DFT results

optB88-vdW gives Ga₅N₂As₂Sb (No. 160) (biaxially strained by -1% in the (0001) plane) a calculated band-gap energy of 0.00 eV.

DD-PBE0 predicts that Ba₂AsPS₆ (No. 146) has a calculated band-gap energy of 2.79 eV.

HSE06 hybrid DFT gives ordered Ga₀.₂Al₀.₈N (No. 44) a calculated band-gap energy of 4.39 eV.

DFT (PBEsol) gives Pd₂Au (No. 71) a calculated band-gap energy of 0.00 eV.

HSEsol+SOC gives BaAsF (No. 63) (biaxially strained by +2% in the (001) plane) a calculated band-gap energy of 0.00 eV.

HSE06+D3(BJ) gives VO₂At (No. 63) a calculated band-gap energy of 0.00 eV.

r2SCAN meta-GGA predicts that K2BaSnI6 (R3) (-0.8% uniaxial strain along [11-20]) has a calculated band-gap energy of 3.21 eV.

PBE0+SOC gives In₂Al₅As₄P₃ (No. 160) (biaxially strained by -1% in the (0001) plane) a calculated band-gap energy of 2.00 eV.

r2SCAN meta-GGA predicts that Ca₂AgCd (No. 123) has a calculated band-gap energy of 0.00 eV.

DFT (PBEsol) gives Ba₂AlNbO₆ (barium aluminum niobate) (No. 225) (ε_[111] = +3%, uniaxial) a calculated band-gap energy of 2.97 eV.

GW (G0W0@HSE06) gives vacancy-ordered double perovskite rubidium hexachlorostannate(IV) a calculated band-gap energy of 5.66 eV. Experimentally, Rb2SnCl6 (Fm-3m) has an optical gap of 4.42 eV (powder, diffuse reflectance).

DFT-LDA predicts that KNaAsH (No. 156) has a calculated band-gap energy of 0.76 eV.

PBEsol+D3(BJ) predicts that SC16 gallium monoarsenide (ε_biax = +2.25% in the (111) plane, all other strains zero) has a calculated band-gap energy of 0.00 eV. Experiment gives unstrained GaAs (sphalerite, F-43m) a band gap of 1.42 eV (298 K).

HSE12s gives ordered Cs₀.₇₅K₀.₂₅AgO (No. 1) a calculated band-gap energy of 2.67 eV.

DFT (PBEsol) gives In₂GaSb₃ (No. 156) a calculated band-gap energy of 0.00 eV.

PBEsol+SOC predicts that PtPd (No. 187) has a calculated band-gap energy of 0.00 eV.

r2SCAN+SOC gives monoclinic BaBiO3 (C2/m) (+2% biaxial strain in the (001) plane, other dimensions held) a calculated band-gap energy of 0.20 eV.

PBEsol+DMFT gives Ca₂Ru₂GaSi (No. 99) a calculated band-gap energy of 0.00 eV.

HSE06 hybrid DFT gives AuPd (No. 51) (using the AuAg cell parameters) a calculated band-gap energy of 0.00 eV.

DFT (PBEsol) predicts that Sc₄TiO₄ (No. 87) (using the Sc₄TiN₄ cell parameters) has a calculated band-gap energy of 0.00 eV.

DFT (PBEsol) gives SrLaAuSTe₂ (No. 63) (ε_biax = +1.6% in the (001) plane, all other strains zero) a calculated band-gap energy of 0.67 eV.

evGW0@r2SCAN gives MgZn₂S₃ (No. 119) (shear strain of +0.75% between the [001] and [110] directions) a calculated band-gap energy of 4.17 eV.

SOGGA predicts that Cd2SnSiAs4 (I-4) has a calculated band-gap energy of 0.20 eV.

r2SCAN+D3(BJ) gives ZrNb2ReS8 (P3m1) (+1.6% biaxial strain in the (0001) plane) a calculated band-gap energy of 0.00 eV.

DSH+SOC predicts that Ga₂TaAsO₈ (No. 65) (biaxially strained by -2.4% in the (010) plane) has a calculated band-gap energy of 4.60 eV.

HSE06 hybrid DFT gives PdIrGeSi (No. 65) a calculated band-gap energy of 0.00 eV.

HSE06 hybrid DFT predicts that CdZn₂S₂Se (No. 21) has a calculated band-gap energy of 1.81 eV.

HSE06 hybrid DFT gives VPtSi (No. 194) a calculated band-gap energy of 0.00 eV.

r2SCAN+rVV10 predicts that RuCu₂Al (No. 216) has a calculated band-gap energy of 0.00 eV.

HISS predicts that PtAuBi3 (P21/m) (on the lattice of NiAuBi3) has a calculated band-gap energy of 0.00 eV.

r2SCAN+D3(BJ)-ATM predicts that Ca₂V₂O₇ (calcium pyrovanadate) (No. 2) (biaxially strained by -1% in the (001) plane) has a calculated band-gap energy of 3.27 eV. Experiment gives unstrained Ca2V2O7 (P-1) a band gap of 2.67 eV (powder, UV-visible absorption edge).

HSE06 hybrid DFT predicts that Rh₂AuGe (No. 123) has a calculated band-gap energy of 0.00 eV.